DFT results

At the DFT-PBE level, cubic HfSiO4 (F-43m) (-1.6% (001) biaxial strain) (remark: without LO-TO splitting) shows a top optical phonon of 1067 cm⁻¹. Measurements on unstrained HfSiO4 (I41/amd) find a highest zone-centre phonon of 1018 cm⁻¹ (Raman spectroscopy).

At the PBE0 level, Ge3Si5 (P3m1) shows a computed band gap of 1.85 eV.

According to MACE-MPA-0 (machine-learned potential), monoclinic TiSiO4 (C2) (+1.5% (100) biaxial strain, out-of-plane dimension fixed) has an energy relative to the unstrained cell of 2.765 meV/atom and a mean in-plane stress, positive in tension of 0.316 GPa.

According to DFT-r2SCAN, PtTl2 (I4/mcm) (remark: doubtful) has a density of states within about 0.2 eV of the Fermi level of 0.340 states/eV per atom.

According to DFT-PBEsol, a sheet of HfSSe (+0.5% biaxial strain in its plane) has a mean distance to the nearest neighbour of 2.572 Å, a height between the outermost atoms of 2.993 Å, a shortest distance from S to its first shell of neighbours of 2.527 Å and a longest distance from S to its first shell of neighbours of 2.527 Å.

According to DFT (LDA), monoclinic TaWMoSi6 (Cm) (strained +3% in shear between [100] and [010]) has a computed band gap of 0.00 eV.

At the GW (G₀W₀@PBEsol) level, InAl2P3 (Pmm2) shows a computed band gap of 2.11 eV.

At the DFT-r2SCAN level, perovskite BaZrS3 (Pnma) (+3% (100) biaxial strain, out-of-plane dimension fixed) shows a lowest optical phonon at the zone centre (negative if imaginary) of 37.84 cm⁻¹.